Computed values

Within DD-r2SCANH with spin-orbit coupling, BaCdAsF (P4/nmm) is found to have a calculated bandgap energy of 1.9 eV. Within DD-r2SCANH with spin-orbit coupling, K2SnAs2S6 (P-3) is found to have a calculated bandgap energy of 2.4 eV. Experiment gives it a band gap of 1.89 eV (powder, diffuse reflectance). K$_2$Er$_2$B$_2$TeO$_{10}$ (P2$_1$/c) was studied in HSE06 (remark: 4f levels left out), where its calculated bandgap energy equals 5.1 eV. Lu$_2$UO$_6$ (lutetium uranium oxide) (P2/c) was studied in HSE06, where its calculated bandgap energy equals 2.9 eV. Within HSE06, Ca$_4$Bi$_6$O$_{13}$ (calcium bismuth oxide) (Amm2) is found to have a calculated bandgap energy of 2.9 eV. Experimentally, it has a band gap of 2.82 eV (powder, diffuse reflectance). Within HSE06, hexagonal ZnTiO$_3$ is found to have a calculated bandgap energy of 4.8 eV. In experiments on it, the band gap is 3.1 eV. Within TASK, MgZn$_2$S$_3$ (magnesium zinc sulfide) (Cmc2$_1$) is found to have a calculated bandgap energy of 4.6 eV. SrCaGa$_4$O$_8$ (strontium calcium gallium oxide) (P2$_1$) was studied in HSE06, where its calculated bandgap energy equals 4.7 eV. Within HSE06, Sb$_2$TeSe$_2$ (R-3m) is found to have a calculated bandgap energy of 0.7 eV. Within r2SCAN, CaGdAlO4 (Aem2) is found to have a calculated bandgap energy of 3.9 eV. When CaGdAlO4 (I4/mmm) is measured, the band gap is 4.5 eV (single crystal). Zr$_3$WN$_6$ (zirconium tungsten nitride) (I2$_1$3) was studied in HSE06, where its calculated bandgap energy equals 2.0 eV. GeAsSe (Pnna) was studied in HSE06+D3, where its calculated bandgap energy equals 2.0 eV. Within HSE06, spinel CdIn$_2$O$_4$ (Fd-3m) is found to have a calculated bandgap energy of 2.5 eV. Within HSE06, Bi$_2$MgTe$_4$ (bismuth magnesium telluride) (R-3m) is found to have a calculated bandgap energy of 1.0 eV. Within an optimally tuned hybrid with spin-orbit coupling, AgPS (Pnma) is found to have a calculated bandgap energy of 1.0 eV. Within HSE06, BaZnO2 (P3121) is found to have a calculated bandgap energy of 4.0 eV. MgAuInSe$_3$ (magnesium gold indium selenide) (Cm) was studied in G0W0 with spin-orbit coupling, where its calculated bandgap energy equals 0.6 eV. Within r2SCANh, tetragonal scheelite BiVO$_4$ is found to have a calculated bandgap energy of 3.2 eV. La$_2$ZnO$_4$ (lanthanum zinc oxide) (Cmce) was studied in DD-r2SCANH with spin-orbit coupling, where its calculated bandgap energy equals 3.8 eV. Within DD-r2SCANH with spin-orbit coupling, InSb(P2O7)2 (Pna21) is found to have a calculated bandgap energy of 7.7 eV. Within r2SCAN, SrMnO$_3$ (strontium manganese oxide) (Pm-3m) is found to have a calculated bandgap energy of 1.0 eV. In experiments on SrMnO3 (4H hexagonal perovskite, P63/mmc), the band gap is 2.5 eV (film, UV-Vis transmission). Within G0W0 with spin-orbit coupling, Th$_3$WN$_6$ (thorium tungsten nitride) (Cmc2$_1$) is found to have a calculated bandgap energy of 3.3 eV. SrSb$_4$O$_{11}$ (P6$_3$22) was studied in HSE06, where its calculated bandgap energy equals 2.6 eV. MgCdSi2As4 (I-4) was studied in HSE06, where its calculated bandgap energy equals 1.9 eV.